Task: estimate the DFT (PBE) result for MnFe2Si in R-3m (under biaxial strain of +1.5% in the (11-20) plane) (remark: doubtful).
Answer: lattice parameter c 9.843 angstrom, crystallographic density Dx 7.257 g cm⁻³, average distance from each atom to its closest neighbor 2.410 angstrom, d_min(Mn–first shell) 2.429 angstrom, longest Mn–neighbour distance in the first coordination sphere 2.461 angstrom and strain perpendicular to the (11-20) plane -0.965 %

Q: What does DFT (PBEsol) give for Al2PSb in P-4m2 (on the lattice of Al2AsSb) (remark: without LO-TO splitting)?
A: The highest phonon wavenumber at q = 0 (without LO–TO splitting) is 352 cm⁻¹.

Task: estimate the r2SCAN meta-GGA result for cubic PbMoO3.
Answer: bulk modulus B 206 GPa

Q: What does DFT (PBEsol) give for a nanosheet of vanadium(IV) selenide?
A: The WF is 5.04 eV.

Task: estimate the PBE+D3(BJ) result for As2AlB3N6 in P3m1 (under 4 GPa).
Answer: cell volume per atom 10.0 A^3/atom

Q: What does r2SCAN meta-GGA give for MgCdW2O8 in P2 (under uniaxial strain of +3.6% in the [001] direction, other dimensions fixed) (remark: doubtful)?
A: The direction-averaged hole mass mh (harmonic mean) is 1.981 m0.

Q: What does GLLB-SC give for CdZnS2 in P-4m2 ([110] axis strained uniaxially by -1%)?
A: The electron effective mass m* is 0.19 m0.

Task: estimate the PET-OMAD-S (machine-learned potential) result for tin(II) selenide in F-43m.
Answer: energy difference ΔE vs. the rock salt (B1) structure 320.2 meV atom⁻¹

Q: What does PET-OMat-S (machine-learned potential) give for ferberite (iron(II) tungstate) in P2/c ([001] axis strained uniaxially by -0.8%)?
A: The strain energy is 0.401 meV atom⁻¹ and the uniaxial stress (tension positive) is -1.373 GPa.

Q: What does PET-OMAD-S (machine-learned potential) give for Cd2Zn3O5 in Immm (at 4 GPa)?
A: The cell volume per atom is 11.2 A^3/atom.

Experiment gives SnSSe (alloy, P-3m1) a band gap of 1.59 eV (nanostructure, diffuse reflectance).
Q: What does HSEsol give for SnSSe in P2_1/m?
A: The theoretical bandgap energy is 1.21 eV.

Task: estimate the DFT (PBE) result for Sn2Si3 in Imm2.
Answer: cell volume per atom 26.2 A^3/atom

Task: estimate the AM05 result for In2Ga2AlN5 in C222_1 ([010] axis strained uniaxially by -1%) (remark: doubtful).
Answer: direction-averaged hole mass mh (harmonic mean) 0.287 m0

As measured, unstrained Zr2CSn (211 MAX phase, P63/mmc) has a = 3.358, c = 14.57 Å and a density of 7.16 g/cm³ (theoretical density from lattice parameters).
Q: What does r2SCAN meta-GGA give for Zr2CSn MAX phase in P6_3/mmc (under biaxial strain of +0.75% in the (0001) plane)?
A: The lattice parameter a is 3.405 angstrom, the lattice parameter c is 14.56 angstrom, the crystallographic density Dx is 7.115 g cm⁻³, the average distance from each atom to its closest neighbor is 2.518 angstrom, the d_min(Zr–first shell) is 2.323 angstrom and the longest Zr–neighbour distance in the first coordination sphere is 2.323 angstrom.

Q: What does DFT (PBEsol) give for PtMg2 in Fm-3m?
A: The cell volume per atom is 20.0 A^3/atom.

Q: What does PBE+D3(BJ) give for antimony(III) sulfide in C2/m ([100] axis strained uniaxially by -3%) (remark: doubtful)?
A: The direction-averaged hole mass mh (harmonic mean) is 0.367 m0.